Computed values

Pd2Cu3 (space group P4/mmm, #123), (111) surface by r²SCAN → electron work function 4.83 eV
Sc5Pb3 (space group P63/mcm, #193), (10-10) surface by r²SCAN → electron work function 4.58 eV
HfSn2 (space group P6222), (0001) surface by r²SCAN → electron work function 4.01 eV
Y2C electride, (10-14) surface by r2SCAN+rVV10 → electron work function 2.82 eV; vs expt.: Y2C (R-3m): work function = 2.9 eV (polycrystal, photoelectron spectroscopy)